{"formula": "LiHfIrGe", "sg": "#216", "xc": "GGA-PBEsol", "bulk modulus K [GPa]": 166}
{"formula": "Ca2ZnNi2", "sg": "#71", "case": "+0.8% biaxial strain parallel to (100)", "xc": "SevenNet-l3i5 (machine-learned potential)", "lowest optical phonon frequency at Γ (imaginary shown as negative) [cm⁻¹]": 94.03}
{"formula": "Al4N3P", "sg": "#156", "case": "at 6 GPa", "xc": "GGA-PBEsol", "remark": "without LO-TO splitting", "highest optical phonon frequency at Γ [cm⁻¹]": 772}
{"formula": "Zn2ZrO4", "sg": "#227", "xc": "vdW-DF3-opt2", "average volume per atom [A^3/atom]": 11.8}
{"formula": "Na3Cd2Cl7", "sg": "#139", "xc": "SevenNet-0 (machine-learned potential)", "lowest optical phonon frequency at Γ (imaginary shown as negative) [cm⁻¹]": -102.8}
{"formula": "CaO3", "sg": "#41", "case": "+1% biaxial strain parallel to (001)", "xc": "HSE", "calculated Eg (direct) [eV]": 4.651}
{"formula": "InAl2As3", "sg": "#44", "case": "-2.4% biaxial strain parallel to (001)", "xc": "PET-MAD-S 1.6 (machine-learned potential)", "remark": "without LO-TO splitting", "highest optical phonon frequency at Γ [cm⁻¹]": 366}
{"formula": "Hf2Rh", "sg": "#140", "xc": "revTPSS", "DOS within ~0.2 eV of EF [states/eV per atom]": 1.215}
{"formula": "Rb2ThAu2S4", "sg": "#12", "xc": "r2SCAN+SOC", "average volume per atom [A^3/atom]": 27.0}
{"formula": "ordered InP0.4As0.6", "sg": "#119", "xc": "PET-OMAD-S (machine-learned potential)", "remark": "without LO-TO splitting", "highest optical phonon frequency at Γ [cm⁻¹]": 310}
{"formula": "ScVO4", "sg": "#88", "case": "keeping the LuVO4 lattice", "xc": "optPBE-vdW", "calculated Eg (direct) [eV]": 2.276, "experiment": "unstrained ScVO4 (I41/amd): optical gap 3.49 eV (77 K, lowest band of the luminescence excitation spectrum)"}
{"formula": "Te5Se", "sg": "P1", "xc": "GGA-PBEsol", "calculated E_gap [eV]": 0.00}
{"formula": "K2CrH5", "sg": "#123", "xc": "GGA-PBEsol", "remark": "not the ground state", "Debye characteristic temperature from elastic data [K]": 382.5}
{"formula": "Bi8Pd3Rh", "sg": "#12", "xc": "GGA-PBEsol", "remark": "doubtful: the cell and its end members may not have kept one structure", "excess enthalpy over a mechanical mixture of I4/mmm Bi2Pd and I4/mmm Bi2Rh [meV/atom]": -9.707}
{"formula": "InGaSe3", "sg": "P63/mmc", "xc": "r²SCAN", "ρ [g/cm^3]": 5.625, "mean NN distance [Å]": 2.596, "a [Å]": 4.185, "unit-cell edge length c [Å]": 16.40, "mean radius of the first coordination shell around the selenium site [Å]": 2.676}
{"formula": "Zr3C2", "sg": "#164", "xc": "GGA-PBEsol", "DOS within ~0.2 eV of EF [states/eV per atom]": 0.478}